α-calcium tetraborate | HSEsol | calculated minimum vertical gap between the valence and conduction bands 7.54 eV
CsGeB3O7 in No. 33 | BEEF-vdW | calculated minimum vertical gap between the valence and conduction bands 4.60 eV [experiment: band gap = 5.76 eV]
sulvanite copper niobium selenide | HSEsol | calculated minimum vertical gap between the valence and conduction bands 2.77 eV [experiment: smallest direct gap = 2.45 eV (powder, optical absorption)]
Ba4B11O20F in No. 36 | revPBE | calculated minimum vertical gap between the valence and conduction bands 5.03 eV